DFT results

Ni₄YRbAs₄ (space group P4/nmm, no. 129) by r2SCAN → formation energy -0.62 eV/atom
Ruddlesden-Popper barium orthoplumbate by r2SCAN+rVV10 → formation energy -2.29 eV/atom
IrNdGe₂ (space group Immm, no. 71) by PBEsol → formation energy -0.83 eV/atom
RuCeGe (space group P4/nmm, no. 129) by r2SCAN → formation energy -0.72 eV/atom
NbTiNiSe₆ (space group R3m, no. 160) by r2SCAN+rVV10 → formation energy -0.86 eV/atom
Fe₆SiP₂ (space group P6̄2m, no. 189) by r2SCAN → formation energy -0.24 eV/atom
NiPrAs₂ (space group P4/nmm, no. 129) by r2SCAN → formation energy -0.97 eV/atom
Bi₂PtNi (space group Pmma, no. 51) by r2SCAN → formation energy -0.11 eV/atom
Rh₅Ba₂B₄ (space group C2/m, no. 12) by r2SCAN → formation energy -0.49 eV/atom
NiFeSi (space group Pnma, no. 62) by r2SCAN → formation energy -0.35 eV/atom
MgHo₂Se₄ (space group Fd3̄m, no. 227) by r2SCAN+rVV10 → formation energy -1.98 eV/atom
2H-NbLiS₂ (space group P6₃/mmc, no. 194) by r2SCAN+rVV10 → formation energy -1.49 eV/atom
SrIr2Si2 (space group I4/mmm) by PBE → formation energy -0.86 eV/atom
anhydrous cadmium sulfate (space group Cmcm, no. 63) by r2SCAN → formation energy -1.53 eV/atom; vs expt.: CdSO4 (Pmn21): formation enthalpy -933.2 kJ/mol (powder, standard thermochemical table)
NaAs4O6Br (space group R3m) by vdW-DF3-opt2 → formation energy -1.34 eV/atom
LiMo2Ni7 (space group C2/m) by r2SCAN → formation energy 0.01 eV/atom
Ni₄Th₃Ca (space group Pmmn, no. 59), treated as non-magnetic by r2SCAN+rVV10 → formation energy -0.30 eV/atom
Y₂CF₂ (space group P3̄m1, no. 164) by HSE06 → formation energy -2.58 eV/atom
Pt₆NbTi (space group P4/mmm, no. 123), treated as non-magnetic by r2SCAN → formation energy -0.80 eV/atom
GaYGeO₅ (space group Pbam, no. 55) by r2SCAN → formation energy -2.62 eV/atom
AlGaCu₆ (space group Fm3̄m, no. 225) by r2SCAN → formation energy -0.14 eV/atom
BeMgNH (space group P3m1, no. 156) by r2SCAN → formation energy -0.74 eV/atom
Ni₃La (space group R3̄m, no. 166) by r2SCAN → formation energy -0.26 eV/atom; vs expt.: formation enthalpy -84.1 kJ/mol
Cs2Ag3Te2F (space group C2/m) by r2SCAN+rVV10 → formation energy -1.06 eV/atom
monazite-type LaAsO4 (space group P21/c) by r2SCAN+rVV10 → formation energy -2.66 eV/atom; vs expt.: formation enthalpy -1556.9 kJ/mol (298 K)
CsCl-type BePd by PBE → formation energy -0.58 eV/atom
LuNa₃Cl₆ (space group P2₁/c, no. 14) by r2SCAN+rVV10 → formation energy -2.35 eV/atom
Ra₅Cl₂F₈ (space group P3m1, no. 156) by r2SCAN → formation energy -3.81 eV/atom
palladium monohydride (space group Fm3̄m, no. 225) by r2SCAN+rVV10 → formation energy -0.08 eV/atom
Al₂Mg₂Na₃F₁₃ (space group Cm, no. 8) by r2SCAN → formation energy -3.57 eV/atom
Pd₁₃Zr₇ (space group P4/mmm, no. 123) by r2SCAN → formation energy -0.78 eV/atom
ThPoO₄ (space group P4/mmm, no. 123) by r2SCAN → formation energy -2.58 eV/atom